Computed values

With PBE+D3(BJ), we obtain for a two-dimensional (2D) nanosheet of MoSSe (space group No. 164) (layer count 5) an average nearest-neighbour interatomic distance of 2.445 Å, a z_max − z_min of the atomic positions of 28.20 Å and a mean interlayer distance of 6.237 Å.

With PET-OMAD-S (machine-learned potential), we obtain for a (0 1 0) slab of PtCu2 (space group No. 11) (6.8 Å thick layer) a surface energy of 2.05 J/m^2.

With DFT-LDA, we obtain for SrAu2Se4 (space group I41/a) a theoretical width of the largest electronic gap close to EF of 0.329 eV and a theoretical gap between the highest occupied and lowest unoccupied levels of 0.329 eV.

Calculations on a two-dimensional (2D) nanosheet of α-tin monoxide (1-layer-thick film) with r2SCAN meta-GGA yield an E_vac − E_VBM of 5.72 eV. Measurements on SnO (P4/nmm) find an ionisation energy of 4.65 eV (film, p-type, measured in air, photoelectron spectroscopy in air).

With HSE06@PBE, we obtain for a two-dimensional (2D) nanosheet of W2Se3S (space group No. 8) (1-layer-thick film) an electron affinity (EA) of 3.25 eV.

Calculations on a (0 1 0) slab of Sc2Pt3Si2 (space group No. 55) (4.4 Å thick layer) with GGA-PBE yield an average nearest-neighbour interatomic distance of 2.535 Å, a slab thickness between the outermost nuclei of 2.866 Å and a smallest interatomic separation of 2.416 Å.

With PBE+D3(BJ), we obtain for a neutral Cl vacancy in ZrNCl (space group R-3m) (24-atom cell) a mean radial shift ⟨Δr⟩ of the defect's first neighbours (negative if inward) of -0.006 Å and a largest atomic shift in the host crystal of 0.104 Å.

Calculations on a (0001) slab of omega-phase titanium (13.2 Å thick layer) with GGA-PBE yield a surface energy of 2.48 J/m^2. Experiment gives Ti (P63/mmc) a mean surface energy of 1.7 J/m².

Calculations on In3Sn (space group I4/mmm) with GGA-PBEsol (remark: doubtful: the cell and its end members may not have kept one structure) yield a mixing enthalpy (reference states: In and Sn, both in space group I4/mmm) of 6.051 meV atom⁻¹.

With rev-vdW-DF2, we obtain for L12 LaSn3 (space group Pm-3m) an atomic volume of 29.0 A^3/atom. When it is measured, the volume is 27.34 Å³/atom (diffraction).

With HSE06@PBE, we obtain for a sheet of BiInSe2Te (space group R3m) (2 layers) (remark: doubtful) an electron affinity (EA) of 4.67 eV.

With r2SCAN meta-GGA, we obtain for a (1 1 0) slab of CoNiSi2 (space group No. 25) (4.3 Å thick layer) a mean density of states in a window of roughly ±0.2 eV centred on EF of 0.485 states/eV per atom, a spin polarization near EF of -29.91 % and a maximum spin magnetic moment on a single atom of 0.971 μ_B.

Calculations on the (010) surface of Ag2O3 (space group Fdd2) (6.5 Å film) with r2SCAN meta-GGA yield a surface energy of 1.22 J/m^2.

Calculations on the (11-20) surface of ScTlSe2 (space group R-3m) (5.9 Å film) with GGA-PBE yield an electron affinity (EA) of 3.78 eV.

Calculations on the (11-20) surface of Hg2AsI (space group R3m) (9.0 Å film) with PET-OMAD-S (machine-learned potential) yield a surface energy of 0.08 J/m^2.

Calculations on a (0 0 1) slab of clinopyroxene magnesium metagermanate (space group No. 15) (5.1 Å thick layer) with GGA-PBEsol (remark: doubtful: the cells may differ in a second way, such as a distortion that only some of them made, so their differences needn't come from the stated change) yield an E_vac − E_VBM of 6.69 eV.

Calculations on a two-dimensional (2D) nanosheet of WMoSe3Te with HSE06 hybrid DFT (remark: doubtful) yield an E_vac − E_VBM of 5.67 eV.

With GGA-PBEsol, we obtain for the (010) surface of NbRu3Al2 (space group Cmmm) (19.1 Å film) an average nearest-neighbour interatomic distance of 2.599 Å, a slab thickness between the outermost nuclei of 17.00 Å and a smallest interatomic separation of 2.569 Å.

With PET-OMAD-S (machine-learned potential), we obtain for GeCSi6 (space group No. 146) an energy of mixing ΔE_mix (reference states: GeSi3 and CSi3, both in space group R-3) of 121.0 meV atom⁻¹.

With GGA-PBEsol, we obtain for the (001) surface of Al2SiO5 (space group Cmcm) (13.6 Å film) an average nearest-neighbour interatomic distance of 1.770 Å, a slab thickness between the outermost nuclei of 12.03 Å and a smallest interatomic separation of 1.628 Å.

Calculations on a Si-for-Ga substitution in Th2Ga (space group No. 140) (1 out of 8) with r2SCAN meta-GGA yield an energy of substitution of -0.37 eV.

With vdW-DF-cx, we obtain for a (10-11) slab of C (carbon) (space group No. 148) (film thickness: 13.4 Å, termination: H) an E_vac − E_VBM of 4.03 eV.

With GGA-PBE, we obtain for a (1 0 0) slab of Au3CuSn4 (space group No. 12) (5.5 Å thick layer) a surface energy of 0.74 J/m^2.

With GGA-PBEsol, we obtain for GaAlSe3 (space group No. 8) a smallest interatomic separation of 2.397 Å.

Calculations on a Te-for-Se substitution in Cd2SSe (space group No. 166) (1 out of 7) with optB88-vdW yield a mean density of states in a window of roughly ±0.4 eV centred on EF of 0.150 states/eV per atom.

With GGA-PBE, we obtain for the (110) surface of PbGe (space group F-43m) (9.1 Å film) an average nearest-neighbour interatomic distance of 2.777 Å, a slab thickness between the outermost nuclei of 7.546 Å and a smallest interatomic separation of 2.753 Å.

With GGA-PBE, we obtain for Pd (palladium) a mean density of states in a window of roughly ±0.2 eV centred on EF of 2.249 states/eV per atom and a mean Fermi velocity ⟨vF⟩ of 2.744 10⁵ m/s.

With r2SCAN meta-GGA, we obtain for YTaO4 (space group C2/m) (remark: doubtful: it includes the strain energy of another functional's geometry) a formation enthalpy of -3.50 eV atom⁻¹. In the lab, YTaO4 (M' monoclinic, P2/c) shows a formation enthalpy of -2067 kJ/mol, or -3.571 eV/atom (powder, 298 K, oxide melt solution calorimetry with literature oxide enthalpies).

With HSE06@PBE, we obtain for a (11-20) slab of InAlN2 (space group No. 160) (10.0 Å thick layer) an E_vac − E_VBM of 5.99 eV.

Calculations on Ta6AsP5 (space group P-62m) with PET-OMAD-S (machine-learned potential) yield an atomic volume of 15.7 A^3/atom.

With GGA-PBEsol, we obtain for ThCr2Si2-type BaNi2As2 a mean density of states in a window of roughly ±0.4 eV centred on EF of 0.751 states/eV per atom.

With rev-vdW-DF2, we obtain for a two-dimensional (2D) nanosheet of Nb3MoS8 (space group No. 8) (1-layer-thick film) a mean density of states in a window of roughly ±0.2 eV centred on EF of 0.545 states/eV per atom.